RbK2Mn2F7 in I4/mmm, +1% biaxial strain in the (001) plane by MACE-MPA-0 (machine-learned potential) (remark: not the ground state) -> volume 17.3 Å³/atom
marcasite-type RuAs2 in Pnnm by PBE -> volume 17.2 Å³/atom; vs lab value: volume = 16.61 Å³/atom (diffraction)
ordered ZnGe0.25Si0.75Sb2 in P-4 by LDA -> volume 26.8 Å³/atom
tetragonal SiS2 in I-42d, -0.8% biaxial strain in the (001) plane by r²SCAN -> volume 22.2 Å³/atom; vs lab value: unstrained SiS2 (I-42d): volume = 21.34 Å³/atom (diffraction)
zincblende Si0.5Ge0.5 by PET-MAD-S 1.6 (machine-learned potential) -> volume 21.4 Å³/atom
Janus SnSSe in P3m1 by PBE+D3 -> volume 24.6 Å³/atom
ordered Mg0.5Zn0.5VF5 in C2 by r²SCAN -> volume 12.3 Å³/atom
YScGa4N6 in Cm, -2.4% biaxial strain in the (001) plane by MACE-MPA-0 (machine-learned potential) -> volume 12.6 Å³/atom
PbZnSe2 in P3m1 by rVV10 -> volume 30.7 Å³/atom
monoclinic K2SnCl6, +2.4% biaxial strain in the (010) plane by r²SCAN -> volume 28.9 Å³/atom; vs lab value: unstrained K2SnCl6 (P4/mnc): volume = 27.61 Å³/atom (diffraction)
B1 InN by LDA -> volume 12.1 Å³/atom; vs lab value: InN (P63mc): volume = 15.39 Å³/atom (diffraction)
Mn5FeSn2 in Amm2, +2% uniaxial strain along [010] by PBEsol -> volume 13.3 Å³/atom
La2Ni8ZnGa in P-6m2 by PBEsol -> volume 14.4 Å³/atom
fergusonite LuTaO4 in C2/c by RPBE -> volume 12.6 Å³/atom; vs lab value: LuTaO4 (P2/c): volume = 11.92 Å³/atom (diffraction)
NiAs-type CrSe by PBE (remark: not the ground state) -> volume 18.9 Å³/atom; vs lab value: volume = 17.97 Å³/atom (diffraction)
K2PdBr4 in P4/mmm by r²SCAN -> volume 34.0 Å³/atom; vs lab value: volume = 33.79 Å³/atom (diffraction)